Simulation summary

HSE06 hybrid DFT run on Cu5Au3 in Cmmm finished: lowest optical phonon at the zone centre (negative if imaginary) = 66.33 cm⁻¹
HISS run on Ni3InSn2 in P6/mmm finished: theoretical band gap = 0.00 eV
DFT (PBEsol) run on Mg4S2SeTe in Cm finished: volume = 25.8 Å³ per atom
PET-OMAD-S (machine-learned potential) run on WTiC in P31m finished: bulk modulus = 247 GPa
DFT-LDA run on Hf3ZrO8 in P-43m finished: mean electron effective mass = 0.91 electron masses
r2SCAN meta-GGA run on ZnInAlSeTe3 in P1 (remark: without LO-TO splitting) finished: highest zone-center phonon frequency = 332 cm⁻¹
PET-MAD-S 1.6 (machine-learned potential) run on HfMg2O4 in Fd-3m, pressure: 12 GPa finished: volume = 10.6 Å³ per atom
DFT-LDA run on ordered Sn0.125Ge0.125Si0.75 in P-42m, +1.2% (001) biaxial strain finished: theoretical band gap = 0.15 eV
r2SCAN meta-GGA run on ilmenite nickel titanium trioxide (remark: not the ground state) finished: volume = 10.0 Å³ per atom [lab value: volume = 10.11 Å³/atom (diffraction)]
DFT (PBEsol) run on HfZrAsP in R3m finished: elastic constant C13 = 106.2 GPa, elastic constant C33 = 244.3 GPa, elastic constant C44 = 123.7 GPa, Poisson's ratio (Hill average) = 0.251, longitudinal speed of sound in a polycrystal = 5.502 km/s, transverse speed of sound in a polycrystal = 3.171 km/s
DFT (PBEsol) run on SrO3 in Aea2, [100]–[010] shear strain: +1.5% finished: energy relative to the unstrained cell = 0.313 meV/atom, shear stress = 0.476 GPa
r2SCAN meta-GGA run on B5N2As2Sb in R3m finished: theoretical band gap = 0.00 eV